formula, space group, case, method, result, measured
TiTaAl6, Cmmm, (001)-plane biaxial strain: -2%, DFT (PBEsol), unit-cell parameter a 5.293 Å; lattice constant b 8.378 Å; length of lattice vector c 5.432 Å; volumetric mass density 5.387 g/cm3; mean nearest-neighbor separation 2.647 Å; min. Ti–1NN distance 2.647 Å, -
InCuO, Aem2, [100] axis strained uniaxially by -1%, DFT (PBEsol), unit-cell parameter a 10.35 Å; lattice constant b 6.347 Å; length of lattice vector c 6.030 Å; volumetric mass density 6.517 g/cm3; mean nearest-neighbor separation 1.985 Å; min. In–1NN distance 2.102 Å, -
CePbAl2O6, R32, (0001)-plane biaxial strain: -3.6%, DFT (PBE), unit-cell parameter a 5.208 Å; length of lattice vector c 13.42 Å; volumetric mass density 7.856 g/cm3; mean nearest-neighbor separation 1.978 Å; min. Ce–1NN distance 2.258 Å; largest Ce–ligand distance in the first coordination shell 2.258 Å, -
cubic Mg2Sn, -, -, DFT (r2SCAN), unit-cell parameter a 6.751 Å; volumetric mass density 3.613 g/cm3; mean nearest-neighbor separation 2.923 Å; min. Mg–1NN distance 2.923 Å; largest Mg–ligand distance in the first coordination shell 2.923 Å, "a = 6.761 Å (cubic, powder, mechanically alloyed), density = 3.66 g/cm³ (300 K)"
Sr3Co2O5Cl2, I4/mmm, -, PBE+D3(BJ), unit-cell parameter a 3.838 Å; length of lattice vector c 24.11 Å; volumetric mass density 4.971 g/cm3; mean nearest-neighbor separation 2.247 Å; min. Co–1NN distance 1.837 Å; largest Co–ligand distance in the first coordination shell 1.936 Å, "a = 3.914, c = 24.01 Å (diffraction)"
SrLa2SnO6, P2_1/c, at p = 6 GPa, DFT (PBEsol), unit-cell parameter a 8.796 Å; lattice constant b 5.597 Å; length of lattice vector c 5.939 Å; volumetric mass density 6.589 g/cm3; mean nearest-neighbor separation 2.145 Å; min. La–1NN distance 2.211 Å, -
RuCo2PdSi8, P4/mmm, at p = 8 GPa, DFT (PBE), unit-cell parameter a 3.736 Å; length of lattice vector c 11.64 Å; volumetric mass density 5.620 g/cm3; mean nearest-neighbor separation 2.310 Å; min. Si–1NN distance 2.264 Å; largest Si–ligand distance in the first coordination shell 2.642 Å, -
CdSnSTe, R3m, -, DFT (r2SCAN), unit-cell parameter a 4.211 Å; length of lattice vector c 20.70 Å; volumetric mass density 6.123 g/cm3; mean nearest-neighbor separation 2.877 Å, -